Ba3P2Se8 [R-3m] / r²SCAN (remark: without LO-TO splitting) / highest zone-center phonon 446 cm⁻¹
orthorhombic germanium ditelluride (GeTe$_{2}$) [#60] / LDA (remark: without LO-TO splitting) / highest zone-center phonon 157 cm⁻¹
monoclinic Ca$_{3}$AlGa$_{2}$Si$_{2}$NbO$_{14}$ [#5], +1% uniaxial strain along [100] / PBEsol (remark: without LO-TO splitting) / highest zone-center phonon 974 cm⁻¹
cubic barium magnesium tungstate (Ba$_{2}$MgWO$_{6}$) [#225], on the lattice of Ba2CdWO6 / r²SCAN (remark: without LO-TO splitting) / highest zone-center phonon 750 cm⁻¹; vs experiment: unstrained Ba2MgWO6 (Fm-3m): highest zone-centre phonon 812 cm⁻¹ (powder, Raman)
33R-silicon carbide [#160], +3% biaxial strain in the (0001) plane / r²SCAN (remark: without LO-TO splitting) / highest zone-center phonon 940 cm⁻¹; vs experiment: unstrained SiC (3-layer polytype, F-43m): highest zone-centre phonon 795 cm⁻¹ (Raman)
tetragonal AgCd$_{2}$InS$_{4}$ [#121], -4.5% biaxial strain in the (001) plane / PET-OMat-S (machine-learned potential) (remark: without LO-TO splitting) / highest zone-center phonon 303 cm⁻¹
MnAlSi [I4/mmm], on the lattice of MnGaSi / HSE06 (remark: without LO-TO splitting) / highest zone-center phonon 522 cm⁻¹
PtAg3 [Pm-3m], +2% biaxial strain in the (111) plane / PBEsol (remark: without LO-TO splitting) / highest zone-center phonon 183 cm⁻¹